Formula; Space group; Case; Theory; Remark; Result; experiment
TiIrO₄; I4₁md; -; GGA-PBEsol; doubtful: the average over energy may be far from the value at the Fermi level itself, and can even change the other way; density of states within about 0.4 eV of the Fermi level 0.428 states/eV per atom; -
W₂V₂S₅Te₃; Pm; neutral W-site vacancy (4-fold site), 24 atoms/cell; DFT-LDA; -; density of states within about 0.4 eV of the Fermi level 0.570 states/eV per atom; -
SnSi₃CGe₃; R3m; Sn-site In, 1 out of 4; MS1; -; density of states within about 0.4 eV of the Fermi level 0.118 states/eV per atom; -
CaC₆; P6₃/mmc; -; HSE; -; density of states within about 0.4 eV of the Fermi level 0.166 states/eV per atom; -
BaCaLa; P4/nmm; neutral La-site vacancy, 24 atoms/cell; HSE; -; density of states within about 0.4 eV of the Fermi level 1.145 states/eV per atom; -
In₄Ga₂N₃As₃; P3m1; -; r²SCAN; -; density of states within about 0.4 eV of the Fermi level 0.118 states/eV per atom; -
NbAu₂; Cmcm; Au-site Pt, 1 out of 24; r²SCAN+SOC; -; density of states within about 0.4 eV of the Fermi level 0.537 states/eV per atom; -
CaYPd₈B₂; P3̄1m; neutral Y antisite on the Pd site (13-fold site), 36 atoms/cell; HSE; -; density of states within about 0.4 eV of the Fermi level 0.285 states/eV per atom; -
MnCoGa₂; P4/mmm; Co-site Ni, 1 out of 8; GGA-PBEsol; -; "density of states within about 0.4 eV of the Fermi level 0.520 states/eV per atom; spin polarisation near the Fermi level -17.47 %; net spin moment of the cell 18.27 μB; largest spin moment on one atom 2.425 μB"; -
Rh₂Ni₂AsP; P4mm; neutral Rh antisite on the As site, 24 atoms/cell; HSE; doubtful: the average over energy may be far from the value at the Fermi level itself, and can even change the other way; density of states within about 0.4 eV of the Fermi level 0.207 states/eV per atom; -
Mg₇Sb; P6̄m2; neutral Mg-site vacancy (site 3 of 3), 48 atoms/cell; DFT-LDA; doubtful; density of states within about 0.4 eV of the Fermi level 0.402 states/eV per atom; -
Ba₂MgBiO₆; Fm3̄m; -; OFR2; -; density of states within about 0.4 eV of the Fermi level 0.735 states/eV per atom; -
La₂Ir₄CuSi₃; P4̄m2; neutral Si-site vacancy (4-fold site), 30 atoms/cell; HSE; -; density of states within about 0.4 eV of the Fermi level 0.325 states/eV per atom; -
Hf₃NbAl₂C₂; P3m1; Al-site Pb (next to 6 Al, 3 Hf and 3 Nb), 1 out of 8; r²SCAN; -; density of states within about 0.4 eV of the Fermi level 0.298 states/eV per atom; -
MnFe₅PdNi₃; P4mm; Fe-site Mo (site 2 of 5), 20% Mo doping; HSE; -; "density of states within about 0.4 eV of the Fermi level 0.412 states/eV per atom; spin polarisation near the Fermi level -29.86 %; net spin moment of the cell 19.16 μB; largest spin moment on one atom 3.928 μB"; -
ordered Zr₀.₂₅Ti₀.₇₅V₂; P3m1; vanadium-site Fe (site 1 of 4), 1 out of 24; r²SCAN; -; density of states within about 0.4 eV of the Fermi level 1.671 states/eV per atom; -
Sr2Pd4Sn3As; P-4m2; neutral Sn-on-Pd antisite (site 2 of 3), 30-atom cell; HSE03; -; density of states within about 0.4 eV of the Fermi level 0.397 states/eV per atom; -
BaMg₂Ga₆; Immm; Ba-site K, 1 out of 4; WC; -; density of states within about 0.4 eV of the Fermi level 0.330 states/eV per atom; -
Ti₅Nb₂Au; I4/mmm; -; BEEF-vdW; -; density of states within about 0.4 eV of the Fermi level 1.587 states/eV per atom; -
MgCrO₃; R3̄; -; GGA-PBEsol; -; "density of states within about 0.4 eV of the Fermi level 0.502 states/eV per atom; spin polarisation near the Fermi level 100 %; largest spin moment on one atom 1.752 μB"; -
tin selenide; I4/mmm; Se-site Bi, 1 out of 18; GGA-PBEsol; -; density of states within about 0.4 eV of the Fermi level 0.261 states/eV per atom; -
Mg2IrSi2; P4/mbm; -; HSE; -; density of states within about 0.4 eV of the Fermi level 0.134 states/eV per atom; -
Ba₂RuIrGa₆; Fm3̄m; Ru-site Pd, 1 out of 4; HSE; -; density of states within about 0.4 eV of the Fermi level 0.245 states/eV per atom; -
CsCl-type cobalt aluminide; -; Al-site Cd, 1 out of 16; OFR2; -; density of states within about 0.4 eV of the Fermi level 0.449 states/eV per atom; -
CaFe₄Al₈; I4/mmm; -; r²SCAN+rVV10; -; "density of states within about 0.4 eV of the Fermi level 0.450 states/eV per atom; spin polarisation near the Fermi level -37.11 %; largest spin moment on one atom 2.139 μB"; ordered moment = 0.714 μB (for Fe, 4 K, neutron powder diffraction)
RhPt₂Pd₈; C2/m; -; GGA-PBEsol; -; "density of states within about 0.4 eV of the Fermi level 1.657 states/eV per atom; shear modulus (Hill average) 65.14 GPa; Young's modulus (Hill average) 178.4 GPa; Poisson's ratio (Hill average) 0.370; longitudinal speed of sound in a polycrystal 4.746 km/s; transverse speed of sound in a polycrystal 2.159 km/s"; -
Ir₃S₂; R32; -; GGA-PBEsol; -; density of states within about 0.4 eV of the Fermi level 0.704 states/eV per atom; -
Y₃Al₂; P4/mbm; neutral Y-site vacancy (6-fold site), 30 atoms/cell; rev-vdW-DF2; -; density of states within about 0.4 eV of the Fermi level 1.264 states/eV per atom; -
Mg₅PdZn₂; Fmmm; Pd-site Co, 1 out of 8; r²SCAN; -; "density of states within about 0.4 eV of the Fermi level 0.311 states/eV per atom; spin polarisation near the Fermi level -2.68 %"; -
WVS₃Se; P3m1; S-site Sb (site 1 of 6), 1 out of 18; HSE06+D3(BJ); -; "density of states within about 0.4 eV of the Fermi level 0.166 states/eV per atom; spin polarisation near the Fermi level -31.44 %; net spin moment of the cell 7.069 μB; largest spin moment on one atom 1.097 μB"; -
MoVSe₂Te₂; Pm; -; DFT-LDA; -; "density of states within about 0.4 eV of the Fermi level 0.676 states/eV per atom; largest spin moment on one atom 0.012 μB"; -
RuFeIr6; P4/mmm; -; GGA-PBEsol; -; "density of states within about 0.4 eV of the Fermi level 1.007 states/eV per atom; largest spin moment on one atom 2.219 μB"; -